Simulation summary

r2SCAN meta-GGA predicts that CoNi [Pmma, #51] has a largest atom-resolved magnetic moment of 2.04 μ_B, a magnetization of 1.45 T, a Fermi-level spin polarization magnitude of 52 % and a min(E_non-FM) − E_FM of 102 meV per magnetic atom. In the lab, CoNi (alloy, Fm-3m) shows a saturation moment per atom of 1.235 μB (magnetic induction). In the lab, CoNi (Fm-3m) shows an ordered moment of 1.8 μB (for Co, neutron diffraction).

r2SCAN meta-GGA predicts that ordered Ga0.25Al0.75Sb [P-43m, #215] has a high-frequency dielectric constant ε_∞ (r2SCAN) of 11.19.

r2SCAN meta-GGA predicts that Mg2ZnS3 (100) [Cmc21, #36] has a surface energy per unit area of 0.56 J/m^2.

r2SCAN meta-GGA gives HfNi2Si2 [I4/mmm, #139] a shear modulus of elasticity of 86 GPa and a Young's modulus E of 224 GPa.